{"compound": "Ru", "space_group": "Fm-3m", "system": "(111) surface, 6.5 Å film", "method": "GGA-PBEsol", "density of states within about 0.2 eV of the Fermi energy [states/eV per atom]": 0.953}
{"compound": "TiNiGe2", "space_group": "Pmn21", "system": "(100) surface, 7.7 Å film", "method": "GGA-PBEsol", "density of states within about 0.2 eV of the Fermi energy [states/eV per atom]": 0.584}
{"compound": "(001)-oriented BaGeO3 surface", "space_group": "P212121", "system": "film 12.8 angstroms in thickness", "method": "r²SCAN", "calculated E_gap [eV]": 4.09}
{"compound": "(100)-oriented SrCu2Sb2 surface", "space_group": "P4/nmm", "system": "film 11.5 angstroms in thickness", "method": "PBE+D3(BJ)", "density of states within about 0.2 eV of the Fermi energy [states/eV per atom]": 0.314}
{"compound": "TaWS2Te2", "space_group": "Cm", "system": "two-dimensional crystal, 1 ML", "method": "r2SCAN+D3(BJ)", "density of states within about 0.2 eV of the Fermi energy [states/eV per atom]": 0.544}
{"compound": "(10-10)-oriented HfCoGa surface", "space_group": "P-62m", "system": "film 11.9 angstroms in thickness", "method": "PET-OMat-S (machine-learned potential)", "surface energy σ [J m-2]": 1.96}
{"compound": "2H-SiC", "space_group": "P63mc", "system": "N substituting for C, under +1.5% of biaxial strain in the (0001) plane, 1 in 18", "method": "PW91", "calculated widest gap in the density of states around E_F [eV]": 2.556, "calculated occupied-unoccupied gap [eV]": 0.000, "lab value": "undoped SiC (2H, P63mc): band gap = 3.3 eV (indirect)"}
{"compound": "(10-10)-oriented alpha-GaN surface", "system": "film 8.4 angstroms in thickness", "method": "GGA-PBE", "calculated minimum direct band gap [eV]": 1.572, "lab value": "bulk GaN (wurtzite, P63mc): band gap = 3.4 eV (optical)"}
{"compound": "YTh3P7Cl", "space_group": "Cm", "system": "distant dopant pair", "method": "GGA-PBEsol", "remark": "doubtful", "pair association energy (negative favors association) [eV]": 1.323}
{"compound": "(010)-oriented Cd3SSeTe surface", "space_group": "Imm2", "system": "film 8.9 angstroms in thickness", "method": "HSE06@PBE", "calculated minimum direct band gap [eV]": 1.821}
{"compound": "La", "system": "(0001)-oriented film, approximately 9 Å thick", "method": "rSCAN", "work function [eV]": 3.25}
{"compound": "GeSSe", "space_group": "P3m1", "system": "two-dimensional crystal, 2-layer", "method": "RPBE+D3", "calculated E_gap [eV]": 0.00}
{"compound": "ordered TiVSi1.5Ge0.5", "space_group": "Fmm2", "method": "GGA-PBEsol", "density [g/cc]": 5.271, "average nearest-neighbour interatomic distance [angstrom]": 2.583, "a-axis length [angstrom]": 5.645, "b lattice parameter [angstrom]": 8.098, "lattice parameter c [angstrom]": 9.772, "average distance from Ge to its 12 nearest neighbors [angstrom]": 2.716}
{"compound": "wurtzite MgS", "space_group": "P63mc", "system": "(10-10) surface, 3.5 Å film", "method": "LDA", "surface energy σ [J m-2]": 0.55}
{"compound": "(101)-oriented θ-Al2Cu surface", "system": "film 7.6 angstroms in thickness", "method": "EAM (force field)", "surface energy σ [J m-2]": 1.22}
{"compound": "LiTaO3", "space_group": "C2/m", "method": "GGA-PBEsol", "average volume per atom [Å^3/atom]": 11.9, "lab value": "LiTaO3 (R3c): volume = 10.56 Å³/atom (diffraction)"}